Formula, Space group, System, Theory, Remark, Cell volume per atom [Å³ per atom], observed
Cr3Si-type V3Pt, -, -1% uniaxial strain along [111], DFT (r2SCAN), -, 14, unstrained V3Pt (Pm-3n): volume = 13.95 Å³/atom (diffraction)
AuInF5, P4/n, -, rVV10, -, 15, -
TaIr2Co, Ama2, -, rMS-RPBEl, -, 14, -
Ca3Zn3Hg, Imm2, -, DFT (PBEsol), -, 24, -
Pd2B, "Pnnm, No. 58", at 4 GPa, optPBE-vdW, -, 13, Pd2B (Pnnm) at ambient pressure: volume = 12.47 Å³/atom (diffraction)
BaCuPS4, "I-4, No. 82", -, PET-OMAD-S (machine-learned potential), -, 25, -
MgY2Ni4Si3, "P-4m2, No. 115", +1.5% biaxial strain in the (110) plane, DFT (PBEsol), -, 15, -
YScO4, Cm, -0.5% biaxial strain in the (001) plane, SevenNet-0 (machine-learned potential), -, 12, -
Sc3HfAg4, "P4/mmm, No. 123", -, r2SCAN+SOC, -, 20, -
Ir8Ge, "I4/mmm, No. 139", +1% biaxial strain in the (110) plane, GFN1-xTB (tight binding), -, 14, -
HfPd2Cu, "P4/mmm, No. 123", -, PET-MAD-S 1.6 (machine-learned potential), -, 15, -
LiTiPtGa, "P4_2/mmc, No. 131", -, DFT (PBEsol), -, 14, -
Sb2STe2, "Cm, No. 8", at 1.5 GPa, r2SCAN+D3(BJ), -, 28, -
FePb4, "P4/mcc, No. 124", -, DFT (r2SCAN), doubtful, 28, -
Ba2AsBr, "R-3m, No. 166", -, SevenNet-l3i5 (machine-learned potential), -, 39, -
HfTiTe4, "P2/c, No. 13", -, r2SCAN+D3(BJ), -, 29, -
Sc2Al3SiGe, P-1, +4.5% biaxial strain in the (001) plane, DFT (PBEsol), -, 18, -
In3GaTeSe3, R3m, -0.8% uniaxial strain along [11-20], PET-OMat-S+D3(BJ) (machine-learned potential), -, 29, -
AgBC4N4 (silver tetracyanoborate), "P-43m, No. 215", +0.8% biaxial strain in the (001) plane, GAM, -, 20, -
Li3NbS2Se2, "Cmm2, No. 35", -, DFT (r2SCAN), -, 29, -
Ag3CuSe2, "R32, No. 155", -1% biaxial strain in the (11-20) plane, PET-OMAD-S (machine-learned potential), -, 20, -
SnMo3Se6Te2, "P3m1, No. 156", at 4.5 GPa, r2SCAN+rVV10, -, 21, -
TaW3Co8, "P-4m2, No. 115", -, SevenNet-l3i5 (machine-learned potential), -, 12, -
Sc6MgZnN2, "R32, No. 155", -, PET-OMat-S (machine-learned potential), doubtful, 18, -